formula, space group, method, remark, formation energy from the elements [eV atom⁻¹], lab value
LaBi3In4O12, Pm, revTPSS, doubtful: it includes the strain energy of another functional's geometry, -1.7, -
HfZrTi₂O₈, P2, DFT (PBEsol), -, -3.4, -
V₃RuTe₆, R3̄, HSE06 hybrid DFT, not the ground state, -0.6, -
Nb6TeSe, Pm-3, DFT-LDA, -, -0.3, -
Sc2Nb2Fe2SiGe3, Cm, DFT (PBEsol), -, -0.6, -
LaSe₂, P2₁/c, r2SCAN meta-GGA, -, -2.0, -
Zr6CuTe2, P-62m, optB88-vdW, doubtful: it includes the strain energy of another functional's geometry, -0.5, -
Hf₂Zr₃Al, Amm2, PET-OMAD-S (machine-learned potential), -, -0.1, -
modified spinel Zn₂SiO₄, -, rev-vdW-DF2, doubtful: it includes the strain energy of another functional's geometry, -2.1, "Zn2SiO4 (R-3): formation enthalpy = -1643.1 kJ/mol, or -2.4328 eV/atom (298 K)"
MnFeAs, F4̄3m, DFT (PBEsol), -, -0.1, -
Ti₂MoPd, Fm3̄m, HSE06 hybrid DFT, doubtful: it includes the strain energy of another functional's geometry, -0.4, -
CsBF₄, Pnma, HSE06 hybrid DFT, doubtful: it includes the strain energy of another functional's geometry, -3.2, "formation enthalpy = -1887.8 kJ/mol, or -3.261 eV/atom (298 K)"
Pd3In, Pmmn, DFT (PBEsol), -, -0.5, "Pd3In (I4/mmm): formation enthalpy = -212.6 kJ/mol (powder, 320 K, liquid-tin solution calorimetry)"
Sc3Ti5N8, R-3m, DFT-LDA, doubtful: it includes the strain energy of another functional's geometry, -2.3, -
Sr₂Pd₂Si₃Ge₃, C2, TPSS, doubtful: it includes the strain energy of another functional's geometry, -0.5, -
HfNb2Sn, P21/m, DFT (PBEsol), -, -0.2, -
TiRhP, P6̄2m, DFT (PBEsol), -, -1.2, -
FeCo₂Pt₃Ni₂, P4mm, r2SCAN meta-GGA, -, -0.1, -
alpha-NaAlH₄, -, r2SCAN+D3(BJ)-ATM, -, -0.2, formation enthalpy = -114 kJ/mol (298.15 K)
Mg₃Hf₂ZrN₆, C2/m, PET-OMat-S (machine-learned potential), -, -1.5, -
ScNiAlN, P4/nmm, PET-OMat-S (machine-learned potential), -, -1.0, -
Pd₃Te₄, C2/m, r2SCAN meta-GGA, -, -0.3, -
NbVAs₂Te₂, C2/c, MS-PBEl, doubtful: it includes the strain energy of another functional's geometry, -0.4, -
In₄Al₂P₃Sb₃, R3, TPSS, doubtful: it includes the strain energy of another functional's geometry, -0.1, -
LaLu₅N₆, C2/m, BLYP, doubtful: it includes the strain energy of another functional's geometry, -1.6, -
SrPdNiGa₅, Imm2, DFT (PBEsol), -, -0.5, -
Ti₂ZnGe₃, Amm2, SG4, doubtful: it includes the strain energy of another functional's geometry, -0.5, -
ZrSnSiGeO₈, I4̄m2, BLYP, -, -2.3, -
RbLi₂AcBi₂, P3̄m1, r2SCAN meta-GGA, -, -0.9, -
SrPd₂P₄, I4/mmm, r2SCAN meta-GGA, -, -0.7, -
Y₂Pt₂In₃, C2/m, r2SCAN+SOC, doubtful: it includes the strain energy of another functional's geometry, -0.9, -
TaSnSSe3, Pm, r2SCAN+D3(BJ), -, -0.7, -